Calculated properties

Crystal	Symmetry	Case	Method	Remark	Result	observed
Cs3AsO4	Imm2	-	r²SCAN	-	D_calc 4.66 g/cm³; cohesive energy Ec 3.86 eV per atom	-
yttrium titanium molybdenum oxide Y2Ti3MoO12	#14	-	HSE	-	calculated VBM–CBM gap 3.72 eV	-
Mg9Pd2Pb	P4/mmm	-	r²SCAN	-	ΔHf -0.27 eV per atom	-
magnesium aluminum selenide Mg2Al2Se5	#164	-	rev-vdW-DF2	-	average volume per atom 23.4 Å^3/atom	-
calcium rhodium thallium phosphide Ca4Rh6TlP6	#229	-	a learned potential, Reuss's bound at 300 K, on a structure that the potential relaxed and DFT didn't	-	KR (300 K, MLIP) 88.3 GPa	-
As1 C2 Th3	#164	-	GGA-PBEsol	-	magnetic moment per atom 0.00 μB per atom	-
Ac(CN2)Cl	P21/m	-	r²SCAN	-	average volume per atom 17.4 Å^3/atom	-
rubidium terbium fluoride Rb3TbF6	#87	-	HSE	4f levels left out	calculated VBM–CBM gap 8.05 eV	-
ordered In0.5Ga0.5S	#2	-	HSE	-	calculated smallest direct gap 2.64 eV	-
I2 Na1 Sb1 Sr1	#129	-	r2SCAN+rVV10	-	D_calc 4.83 g/cm³; formation energy with respect to competing phases 15 meV per atom; cohesive energy Ec 3.17 eV per atom; total density of states (TDOS) at EF 0.09 per eV per atom	-
Ba3Mg	Pm-3m	-	r²SCAN	-	D_calc 3.55 g/cm³; cohesive energy Ec 1.90 eV per atom	-
LaZn2 intermetallic	#74	-	r²SCAN	-	ΔHf -0.40 eV per atom	formation enthalpy = -101 kJ/mol (give or take 0.061, at 298 K, by solution calorimetry in tin)
copper vanadium sulfide CuV2S4	#227	-	r²SCAN	-	largest atom-resolved magnetic moment 1.47 Bohr magnetons; Js 0.29 T; abs(P(EF)) 99 %; energy of the lowest non-ferromagnetic order relative to the ferromagnetic state 13 meV per magnetic atom	-
Ca3PbSn2 intermetallic	#63	-	r²SCAN	-	average volume per atom 30.8 Å^3/atom	-
rock-salt ScP	Fm-3m	-	PBEsol, Reuss's bound at 300 K	-	PBEsol Reuss bulk modulus KR at room temperature 100.5 GPa	-
Ca3 O1 Si1	#194	-	HSE	-	ΔHf -1.48 eV per atom	-
CsCl-type YTl	-	-	r2SCAN, for the best-conducting or the mean polarisation	-	lowest plasmon energy (best-conducting or mean polarization) 10.87 eV	-
aluminum vanadate (AlVO4)	#12	-	r²SCAN	without LO-TO splitting	highest-frequency Γ mode without LO–TO splitting 981 cm^-1	-
NaAuO2	C2/m	-	r²SCAN	-	ΔHf -0.85 eV per atom	-
cesium strontium oxide Cs2SrO2	#72	-	r²SCAN	-	magnetic moment per atom 0.00 μB per atom	-
sodium scandium sulfide NaScS2	#166	carriers: holes	a thermal average over PBEsol's bands (fitted to HSE06's, with spin-orbit coupling)	-	hole conductivity effective mass (HSE06 bands) 0.790 m_0	-
S3O8	Cm	gap: G0W0	the Bethe-Salpeter equation (on r2SCAN's bands, from G0W0's gap)	-	calculated excitation energy of the lowest bright exciton (using the G0W0 quasiparticle gap) 5.54 eV	-
calcium zirconium nitride CaZrN2	#166	-	r2SCAN, of the electrons alone	-	refractive index (RI) 2.930; birefringence Δn 0.309	-
BaAu2S8O28	C2	-	r2SCAN+rVV10	-	magnetic moment per atom 0.00 μB per atom	-
Ge1 K1 P1	#186	-	r2SCAN+rVV10, averaged at 300 K	-	mean hole effective mass mh* 0.43 m_0	-
Cd1 Ga1 P1 S1	#31	-	r²SCAN	-	average electron effective mass 0.15 m_0	-
gadolinium iron boride GdFe3B2	#191	-	r²SCAN	-	shear modulus μ 79.3 GPa; Young modulus 205 GPa	-
Ca3Cu2O4Cl2	I4/mmm	-	r²SCAN	-	largest atom-resolved magnetic moment 0.49 Bohr magnetons; Js 0.00 T; energy of the lowest non-ferromagnetic order relative to the ferromagnetic state -63 meV per magnetic atom	-
ThNI	R-3m	-	r2SCAN+rVV10	-	magnetic moment per atom 0.00 μB per atom	-
rubidium gallium bromide RbGaBr3	#14	-	HSE	-	calculated smallest direct gap 4.45 eV	-
Sc2RuIn intermetallic	#123	-	phonons alone in r2SCAN, at 300 K	-	electron mean free path λ at room temperature (r2SCAN) 14.0 nm	-
Ag1 Ba1 F1 Te1	#129	-	r2SCAN+rVV10	-	average volume per atom 24.5 Å^3/atom	-